TiP-type ZrAs in #194, started as P63/mmc by PBEsol → cell volume per atom 19.9 Å^3/atom [observed: volume 20.16 Å³/atom (diffraction)]
LaSeF in #186 by SevenNet-0 (machine-learned potential) → lowest Γ-point phonon frequency excluding acoustic modes (imaginary reported as negative) 41.61 cm-1
Ti3CuB4 in Pmmm by r2SCAN → N(E) within ~0.2 eV of E_F 0.342 states/eV per atom
Sn4SeTe3 in #123 by rSCAN → formation energy -0.28 eV per atom